DFT results

compound  symmetry  system  theory  remark  net magnetic moment μ [μB per atom]  expt.
BaSr2NiO4  C2/c  under an applied pressure of 2.5 GPa  r²SCAN+rVV10  -  0.2  -
tetragonal CaCrMnP$_2$  I-4m2  (100)-plane biaxial strain: -1.5%  SCAN+rVV10  -  0.7  -
Cu2Sb-type MnAlGe  P4/nmm  at 15 GPa  DFT (LDA)  -  0.6  MnAlGe (Cu2Sb type, P4/nmm) at ambient pressure: saturation moment per atom 0.567 μB (spontaneous moment)
Fe3CoB2  Fmm2  -  DFT-r2SCAN  -  1.4  -
cubic AlCoIrTi  F-43m  -  DFT (LDA)  doubtful: the smearing may have much effect on the result  0.2  -
CrPtS2  R-3m  -  DFT-r2SCAN  doubtful: it relaxed to a cell whose proportions differ from the given one's by over 8%  0.7  -
cubic GdRu$_2$  Fd-3m  using the GdFe$_2$ cell parameters  DFT-r2SCAN  -  0.1  unstrained GdRu2 (MgZn2 type, P63/mmc): saturation moment per atom 2.1 μB (0 K)
CoRh3O8  R-3m  -  HSE03  -  0.3  -
cubic RhV  Pm-3m  -  vdW-DF-cx+SOC  -  0.8  -
Ti2Te  P63/mmc  on the lattice of Pt2Te  AM05  -  0.4  -
rhombohedral Ga$_3$GdO$_6$  R3  -  AM05+U+SOC  -  0.7  -
monoclinic Fe$_2$NaSe$_4$Tl  C2  -  PBE0  -  0.0  -
L12 CrPt$_3$  -  -  DFT-r2SCAN  -  0.7  saturation moment per atom 0.545 μB (Cu3Au type, 0 K, ordered state)
monoclinic CoMg$_3$Ni$_2$Pt$_6$  C2/m  -  HSE03  doubtful  0.4  -
monoclinic MnS$_4$Ta  P2/m  -  DFT (LDA)  -  0.5  -
cubic Cr$_3$Si  Fm-3m  +0.8% strain applied along the [001] axis  r²SCAN-L  doubtful  0.5  -
orthorhombic Fe$_2$MgO$_3$  Immm  -  DFT-HSE06  -  1.3  -
hexagonal CrSn$_2$  P6$_2$22  -  DFT-HSE06  not the ground state  1.4  -
rhombohedral CoMn$_2$MoO$_6$  R3  -  DFT-HSE06  doubtful  0.5  -
trigonal Re$_3$S$_3$Se$_2$Te  P3m1  -  DFT (LDA)  -  0.0  -
tetragonal Br$_6$NbV  I4/mmm  -  LDA+U  -  0.0  -
TiCo2In  Fm-3m  -  DFT-r2SCAN  doubtful  0.3  -
rhombohedral Cd$_2$Ti$_3$  R-3m  using the Ti$_3$Al$_2$ cell parameters  PBEsol+SOC  -  0.4  -
trigonal LaMnO$_6$Sb  P312  -  mBJ  -  0.3  -
rhombohedral CoPt  R-3m  -  optB86b-vdW  -  1.0  CoPt (P4/mmm): net moment 1.2 μB/atom
orthorhombic GaMn$_6$Si$_3$Sn$_2$  Cmmm  at 4 GPa  DFT-r2SCAN  -  0.9  -
Fe2As2O7  C2/m  -  optB86b-vdW  -  0.7  -
trigonal Te$_2$V  P-3m1  -  vdW-DF2  -  0.4  -
tetragonal Ir$_4$Mn  I4/m  -  DFT-r2SCAN  not the ground state  0.7  -
orthorhombic Co$_2$InZr  Immm  -  HISS  -  0.8  -
Mn2FeHf3Sb6  P-31m  -  DFT (LDA)  -  0.8  -
Ni9Ga2Ge  P-3m1  -  PBEsol+SOC  -  0.1  -